Simulation summary

| Formula | Symmetry | Case | Theory | Remark | Result | observed |
|---|---|---|---|---|---|---|
| monoclinic HfO$_2$ | P2$_1$/c | (100) in-plane biaxial strain of -0.5% | GGA-PBEsol | - | ΔE vs. the undeformed cell 0.692 meV atom⁻¹; mean in-plane normal stress in the tension-positive convention -2.007 GPa | - |
| bct Sn | I4/mmm | -2.4% uniaxial strain along [100] | MACE-MPA-0 (machine-learned potential) | - | cell volume per atom 28 Å³ per atom | unstrained Sn (I4/mmm): volume 29.51 Å³/atom (diffraction) |
| Zn$_2$AuCr | P4/mmm | - | PET-OMat-S (machine-learned potential) | not the ground state | cell volume per atom 15 Å³ per atom | - |
| rutile GeO$_2$ | - | (001) in-plane biaxial strain of +1.5% | GW (G0W0 from PBEsol) | - | calculated VBM–CBM gap 2.9 eV | unstrained GeO2 (rutile, P42/mnm): optical gap 5.35 eV (direct-allowed transition) |
| Al$_2$Ga$_3$InN$_6$ | P-4m2 | (001) in-plane biaxial strain of +1.5% | r2SCAN meta-GGA | - | calculated VBM–CBM gap 1.7 eV | - |
| CuO | - | two-dimensional crystal, uniaxial ΔL/L$_0$ = -1.2% along the in-plane direction orthogonal to a shortest lattice vector | DFT-LDA | - | E$_{vac}$ − E$_F$ 5.3 eV | - |
| ScGa$_3$In$_2$N$_6$ | P3m1 | - | PET-OMAD-S (machine-learned potential) | - | softest optical mode frequency at q = 0 (negative if unstable) 52.31 cm^-1 | - |
| Sn3C2Ge | P3m1 | -3.6% biaxial strain in the (0001) plane, other dimensions held | revPBE+D3(BJ) | doubtful | ΔE vs. the undeformed cell 32.20 meV atom⁻¹ | - |
| PbHfSr$_2$O$_6$ | Fm-3m | - | PBE0@PBE | - | calculated minimum direct band gap 5.012 eV | - |
| Ni$_2$PdPtSi$_4$ | Pm | under uniaxial strain of +1.5% in the [010] direction | GGA-PBEsol | - | mean density of states in a window of roughly ±0.2 eV centred on E$_F$ 0.263 states/eV per atom | - |
| B$_2$PN | - | two-dimensional crystal, ε = +1.6% along the shortest lattice translation, zero transverse strain | GGA-PBE | - | direction-averaged hole mass m$_h$ (harmonic mean) 0.317 m₀; ΔE vs. the undeformed cell 4.623 meV atom⁻¹; uniaxial stress (tension positive) 2.699 N/m | - |
| I-AuBr | - | (001) in-plane biaxial strain of -1.5% | PBE+D3(BJ) | - | unit-cell parameter a 6.915 Å; crystallographic density D$_x$ 8.317 g cm⁻³; strain along the (001) plane normal 1.186 % | unstrained AuBr (I41/amd): a = 6.94, c = 9.252 Å (diffraction); unstrained AuBr (phase not stated): density 7.9 g/cm³ |
| SnGe$_3$ | P-3m1 | - | PET-OMat-S (machine-learned potential) | without LO-TO splitting | highest optical phonon frequency at Γ 260 cm^-1 | - |
| PtRbCsI$_6$ | F-43m | - | GGA-PBE | - | m$_e$* 0.42 m₀ | - |
| Ga$_2$PAs | P3m1 | at the lattice parameters of Al$_2$PAs | PBE0@PBE | - | calculated VBM–CBM gap 2.2 eV | unstrained Ga2PAs (alloy, F-43m): band gap 2.0 eV (300 K) |
| VPt2Se6 | P-3m1 | on the lattice of VSn2Se6 | DFT-LDA | - | mean density of states in a window of roughly ±0.2 eV centred on E$_F$ 0.354 states/eV per atom; spin polarization ratio near the Fermi energy 81.46 %; largest local magnetic moment (spin contribution) 1.469 μ_B | - |